triclinic C7H3ClN2O2 [P-1, no. 2], uniaxial strain ∥ [010]: -0.8%
functional: HSE06+D3
average volume per atom: 12.6 Å3/atom
experiment: unstrained C7H3ClN2O2 (P-1): volume 12.91 Å³/atom (294 K, diffraction)

orthorhombic NiPtSi2 [Pmn2_1, no. 31]
functional: HSE
average volume per atom: 13.5 Å3/atom

rhombohedral ZnAl2Se4 [R-3m, no. 166], +2% biaxial strain parallel to (0001)
functional: HSE06+D3
average volume per atom: 24.3 Å3/atom
experiment: unstrained ZnAl2Se4 (I-4): volume 23.58 Å³/atom (diffraction)

tetragonal Ru4PdGa5 [P4/mmm, no. 123]
functional: PET-MAD-S 1.6 (machine-learned potential)
average volume per atom: 13.6 Å3/atom

AgAlHfSe4 [I-4]
functional: HSE
average volume per atom: 28.4 Å3/atom

rhombohedral In5Ga2As2Sb5 [R3m, no. 160]
functional: PET-OMat-S (machine-learned potential)
average volume per atom: 32.7 Å3/atom

Lu5CuSe6S2 [R3m]
functional: GGA-PBEsol
average volume per atom: 25.1 Å3/atom

A15 Nb3Si
functional: OFR2
average volume per atom: 16.3 Å3/atom
experiment: Nb3Si (Pm-3m): volume 18.79 Å³/atom (diffraction)

monoclinic C2ZnN2Te2 [C2/m, no. 12], P = 0.5 GPa
functional: rVV10
average volume per atom: 22.5 Å3/atom

BaPtPb3 [I4mm]
functional: vdW-DF-C09
average volume per atom: 29.7 Å3/atom

orthorhombic InSb [Cmcm, no. 63], -1% biaxial strain parallel to (010)
functional: PET-MAD-S 1.6 (machine-learned potential)
average volume per atom: 28.1 Å3/atom
experiment: unstrained InSb (F-43m): volume 34.12 Å³/atom (diffraction)

orthorhombic Mn2HfTeO8 [Cmmm, no. 65], NSP calculation
functional: r²SCAN
average volume per atom: 10.6 Å3/atom